DFT results

formula; symmetry; system; measured; functional; cell volume per atom [Å^3/atom]
CaB2SnO6; R-3; at a pressure of 3 GPa; CaB2SnO6 (R-3) at ambient pressure: volume 10.96 Å³/atom (diffraction); optB88-vdW; 11.0
SrSnHf2O6; P4/mmm; at a pressure of 2 GPa; -; rSCAN; 13.7
ordered Cd0.5Zn0.5O; R3m; -; -; PBE; 14.6
Li5TaO5; C2/m; +0.8% uniaxial strain parallel to [100]; -; PET-MAD-S 1.6 (machine-learned potential); 9.7
Cd3STe2; Cm; -; -; PBE; 32.7
Y2Mn2S7; Fd-3m; ferromagnetic; -; PBE+U; 21.2
Mo2Ru3Co; Cm; +0.8% uniaxial strain parallel to [010]; -; PBE; 14.0
Ag2CoGeO4; P-3m1; +2% (10-10) biaxial strain; -; PBE+D3(BJ); 13.3